Computed values

MACE-MPA-0 (machine-learned potential) gives CoPt2NiSi4 [Pm] (remark: without LO-TO splitting) a top zone-centre optical mode of 418 cm⁻¹.
rigid-ion Morse (force field) gives MgZnO2 [R3m] (-2.25% biaxial strain in the (10-10) plane) (remark: without LO-TO splitting) a top zone-centre optical mode of 663 cm⁻¹.
DFT (PBEsol) gives 6H-SiC [P63mc] (started as P63mc) (remark: without LO-TO splitting) a top zone-centre optical mode of 931 cm⁻¹. When SiC (3-layer polytype, F-43m) is measured, the highest zone-centre phonon is 795 cm⁻¹ (Raman).
DFT (PBEsol) predicts that AuCuLi$_4$Sb$_2$ [R3m] (biaxial ε$_∥$ = +2%, (0001) plane) (remark: without LO-TO splitting) has a top zone-centre optical mode of 387 cm⁻¹.
DFT (PBE) predicts that InZn [P$\bar{6}$m2] (in the CdIn lattice) (remark: without LO-TO splitting) has a top zone-centre optical mode of 74 cm⁻¹.
DFT (PBEsol) predicts that AlGaP$_2$ [P3m1] (remark: without LO-TO splitting) has a top zone-centre optical mode of 436 cm⁻¹.
rVV10 gives MoSe$_6$W [Amm2] (remark: without LO-TO splitting) a top zone-centre optical mode of 334 cm⁻¹.
MACE-MPA-0 (machine-learned potential) predicts that LaPbAlSnO6 [F-43m] (remark: without LO-TO splitting) has a top zone-centre optical mode of 751 cm⁻¹.